compound & space group & case & lab value & functional & remark & result \\
\hline
Rh6CuNiAl4 & I4/mmm & -1.5% biaxial strain in the (100) plane & - & DFT-r2SCAN & - & c 17.44 Å; density 9.200 g/cm3; average nearest-neighbor distance 2.511 Å; shortest Cu–X distance (X in the first shell) 2.529 Å; distance from copper to the furthest atom in its first coordination sphere 2.962 Å; (100) out-of-plane strain 1.111 % \\
Ga$_3$Al$_2$N$_4$P & R3m & -1% (10$\bar{1}$0) biaxial strain & - & DFT-r2SCAN & - & c 40.34 Å; density 4.715 g/cm3; average nearest-neighbor distance 1.945 Å; shortest N–X distance (X in the first shell) 1.880 Å; distance from nitrogen to the furthest atom in its first coordination sphere 1.986 Å; (10$\bar{1}$0) out-of-plane strain 0.709 % \\
Na2SnGeCl6 & R3 & -1% uniaxial strain along [1-100] & - & DFT-r2SCAN & doubtful: two programs disagree under PBEsol & c 19.71 Å \\
Ag3TiF7 & R3m & +2% uniaxial strain along [11-20] & - & DFT-r2SCAN & - & c 9.669 Å; density 5.729 g/cm3; average nearest-neighbor distance 2.056 Å; shortest F–X distance (X in the first shell) 1.914 Å; distance from fluorine to the furthest atom in its first coordination sphere 1.979 Å; average lateral strain -0.703 % \\
Rb$_3$TlCl$_4$ & I4/mmm & +1.5% (100) biaxial strain & - & DFT-r2SCAN & - & c 13.32 Å; density 3.450 g/cm3; average nearest-neighbor distance 3.268 Å; shortest Tl–X distance (X in the first shell) 3.268 Å; distance from thallium to the furthest atom in its first coordination sphere 3.331 Å; (100) out-of-plane strain -0.404 % \\
Ag$_2$WS$_4$ & I$\bar{4}$2m & under uniaxial strain of +2% in the [100] direction & - & r²SCAN+rVV10 & - & c 9.477 Å; density 5.195 g/cm3; average nearest-neighbor distance 2.321 Å; shortest S–X distance (X in the first shell) 2.236 Å; distance from sulfur to the furthest atom in its first coordination sphere 2.542 Å; average lateral strain -0.686 % \\
NaAlI$_4$ & I$\bar{4}$ & - & - & DFT-r2SCAN & doubtful & c 10.99 Å \\
SiSn & P3m1 & -1.2% (10$\bar{1}$0) biaxial strain & - & DFT-PBEsol & - & c 10.41 Å; density 4.608 g/cm3; average nearest-neighbor distance 2.539 Å; shortest Si–X distance (X in the first shell) 2.491 Å; distance from silicon to the furthest atom in its first coordination sphere 2.591 Å; (10$\bar{1}$0) out-of-plane strain 1.101 % \\
TaSe$_2$ & R$\bar{3}$m & under uniaxial strain of -1.5% in the [11$\bar{2}$0] direction & unstrained TaSe2 (3R, R-3m): a = 3.428, c = 19.1 Å (phase reported at Ta excess x 0.03-0.25); unstrained TaSe2 (CdCl2 type, R-3m): density = 8.593 g/cm³ (powder, X-ray density) & r²SCAN+D3(BJ) & - & c 19.27 Å; density 8.461 g/cm3; average nearest-neighbor distance 2.584 Å; shortest Se–X distance (X in the first shell) 2.584 Å; distance from selenium to the furthest atom in its first coordination sphere 2.592 Å; average lateral strain 0.261 % \\
211 MAX phase V$_2$AlC & - & -1.5% (11$\bar{2}$0) biaxial strain & unstrained V2AlC (211 MAX phase, P63/mmc): density = 4.8 g/cm³; unstrained V2AlC (P63/mmc): c = 13.128 Å (powder, X-ray diffraction) & DFT-r2SCAN & - & c 12.92 Å; density 5.052 g/cm3; average nearest-neighbor distance 2.164 Å; shortest Al–X distance (X in the first shell) 2.689 Å; distance from aluminum to the furthest atom in its first coordination sphere 2.912 Å; (11$\bar{2}$0) out-of-plane strain 0.884 % \\
Mo3WN4 & P-6m2 & -0.8% uniaxial strain along [11-20] & - & DFT-r2SCAN & - & c 2.864 Å; density 10.88 g/cm3; average nearest-neighbor distance 2.157 Å; shortest W–X distance (X in the first shell) 2.163 Å; distance from tungsten to the furthest atom in its first coordination sphere 2.169 Å; average lateral strain 0.186 % \\
SnO & Pmn21 & +1% biaxial strain in the (001) plane & - & r²SCAN+rVV10 & doubtful & c 3.940 Å \\
YPd$_2$Ge$_2$ & I4/mmm & under uniaxial strain of +1% in the [100] direction & - & DFT-r2SCAN & - & c 10.06 Å; density 8.120 g/cm3; average nearest-neighbor distance 2.618 Å; shortest Y–X distance (X in the first shell) 3.249 Å; distance from yttrium to the furthest atom in its first coordination sphere 3.314 Å; average lateral strain -0.287 % \\
TlAsF$_6$ & R$\bar{3}$ & - & a = 7.508, c = 7.674 Å (single crystal, 200 K, single-crystal X-ray diffraction) & DFT-r2SCAN & - & c 7.525 Å; density 5.386 g/cm3; average nearest-neighbor distance 1.896 Å \\
EuGe2-type BaSi$_2$ & - & +1.5% (10$\bar{1}$0) biaxial strain & BaSi2 (high-pressure form, EuGe2 type, P-3m1): density = 4.26 g/cm³; unstrained BaSi2 (P-3m1): a = 4.061, c = 5.293 Å (polycrystal, powder XRD) & DFT-r2SCAN & - & c 5.459 Å; density 4.107 g/cm3; average nearest-neighbor distance 2.739 Å; shortest Ba–X distance (X in the first shell) 3.332 Å; distance from barium to the furthest atom in its first coordination sphere 3.340 Å; (10$\bar{1}$0) out-of-plane strain -0.939 % \\
Zn$_2$SnSiO$_6$ & R3 & +3.6% (11$\bar{2}$0) biaxial strain & - & DFT-r2SCAN & - & c 13.73 Å; density 6.066 g/cm3; average nearest-neighbor distance 1.874 Å; shortest O–X distance (X in the first shell) 1.771 Å; distance from oxygen to the furthest atom in its first coordination sphere 2.071 Å; (11$\bar{2}$0) out-of-plane strain -2.710 % \\